First-principles data

According to HISS+SOC, the (11-20) Pb₂SnSeTe₂ surface [P3m1, no. 156] (11.1 Å thick film) has a computed smallest direct gap of 1.050 eV. According to vdW-DF2, ScAuSnS₂Se [Cmcm, no. 63] has a computed smallest direct gap of 1.110 eV. At the TASK level, a sheet of Ca2SCl2 [R-3m] (3 layers) shows a computed smallest direct gap of 5.742 eV. According to GAM, the (010) PbO surface [P2₁2₁2₁, no. 19] (8.2 Å thick film) has a computed smallest direct gap of 2.106 eV. As measured, bulk PbO (P4/nmm) has a smallest direct gap of 2.84 eV (300 K, optical absorption). At the HSE level, the (100) Rb₂MgClBr₃ surface [Immm, no. 71] (5.0 Å thick film) shows a computed smallest direct gap of 5.227 eV. According to HSE, the (010) surface of SnGe5 [P21/m] (6.2 Å film, hydrogen-capped) has a computed smallest direct gap of 2.039 eV. According to r2SCAN+rVV10, the (001) ScGa₂AlO₆ surface [C2/c, no. 15] (7.7 Å thick film) has a computed smallest direct gap of 3.132 eV. According to rVV10, an ultrathin sheet of WSSe [Pm, no. 6] (1L) has a computed smallest direct gap of 1.588 eV. Measurements on WSSe (alloy, P63/mmc) find an optical gap of 1.77 eV (1 layer, micro-photoluminescence peak). At the DFT-LDA level, the (110) surface of HgZnTe2 [I-42d] (13.4 Å film) shows a computed smallest direct gap of 0.878 eV. At the r2SCAN+D4 level, the (11-20) Cd₂Zn₂S₃Se surface [R3m, no. 160] (6.0 Å thick film) shows a computed smallest direct gap of 2.291 eV. At the HSEsol level, Ge4S2SeTe [R3m] shows a computed smallest direct gap of 0.880 eV and a hole eff. mass (directional harmonic avg.) of 0.401 m_0. At the DFT-LDA level, the (010) In₂PAs surface [Cm, no. 8] (6.3 Å thick film) shows a computed smallest direct gap of 0.812 eV. At the HSE06+D3(BJ) level, Bi₂Sb₃GaTe₉ [Cm, no. 8] shows a computed smallest direct gap of 0.637 eV. According to DFT-LDA, the (100) K2NiF4-type Ca₂SiO₄ surface (5.3 Å thick film) has a computed smallest direct gap of 2.970 eV. According to HSE, the (001) surface of Ra2GeO4 [I4/mmm] (13.3 Å film) has a computed smallest direct gap of 3.034 eV. At the DFT-LDA level, BaSnS3 [Pnma] shows a computed smallest direct gap of 0.993 eV. At the rVV10 level, an ultrathin sheet of AlB₂N₃ [P6₃/mcm, no. 193] (2-layer) shows a computed smallest direct gap of 3.307 eV. According to evGW0@PBEsol, ScNbCo2Sb2 [Pmn21] has a computed smallest direct gap of 1.160 eV. According to HSE, SbAlTe₃ [P-1, no. 2] has a computed smallest direct gap of 0.298 eV. At the HISS level, Sc2S2Te [Immm] shows a computed smallest direct gap of 2.578 eV. At the HISS level, the (100) surface of BaSr2O3 [Immm] (7.4 Å film) shows a computed smallest direct gap of 3.341 eV. According to HSE, Sr₂PtNiO₆ [R-3, no. 148] has a computed smallest direct gap of 0.896 eV. At the HSE level, the (001) surface of Tl2CdGeSe4 [I-42m] (13.4 Å film) shows a computed smallest direct gap of 0.525 eV. Measurements on bulk Tl2CdGeSe4 (tetragonal, I-42m) find a band gap of 1.71 eV. At the r²SCAN level, the (100) surface of SrSnS2 [Pmn21] (10.4 Å film) shows a computed smallest direct gap of 0.914 eV.